Simulation summary

We ran rMGGAC on orthorhombic GaAlB₂N₄ [Amm2] ((001) plane strained biaxially by -2.25%, remaining dimensions unchanged) and found that its calculated band gap is 3.67 eV.
We ran optPBE-vdW on monoclinic PbTi₂O₅ [C2] and found that its calculated band gap is 2.29 eV.
We ran r²SCAN on orthorhombic InGa₂AlP₄ [Pmm2] and found that its calculated band gap is 1.83 eV.
We ran HSE12s on orthorhombic PbSi₃CGe₃ [Amm2] ((010) plane strained biaxially by +0.75%) and found that its calculated band gap is 0.00 eV.
When ScAlN2 [P4/mmm] is calculated with TPSS, the calculated band gap is 0.80 eV.
We ran GGA-PBEsol on monoclinic Sr₂Pt₂Si₃Ge₃ [C2] and found that its calculated band gap is 0.00 eV.
In the lab, BaSrMo2O8 (alloy, I41/a) shows a band gap of 4.71 eV (nanostructure, UV-visible absorption). We ran r2SCAN-L on BaSrMo2O8 [I-4m2] and found that its calculated band gap is 3.93 eV.
We ran HSE on LiIrSe2 [R-3m] (-1.5% biaxial strain in the (11-20) plane) and found that its calculated band gap is 1.61 eV.
We ran HISS+SOC on monoclinic Sr₆S₅Se [C2/m] and found that its calculated band gap is 3.65 eV.
Experimentally, BaIBr (Pnma) has an optical gap of 5.3 eV (78 K). We ran HSE on orthorhombic barium bromoiodide [Pnma] and found that its calculated band gap is 4.49 eV.
We ran rVV10 on tetragonal Ba₂IBr₃ [P4̄m2] and found that its calculated band gap is 3.65 eV.
We ran r²SCAN on monoclinic CaYCuS₃ [C2/m] and found that its calculated band gap is 0.78 eV.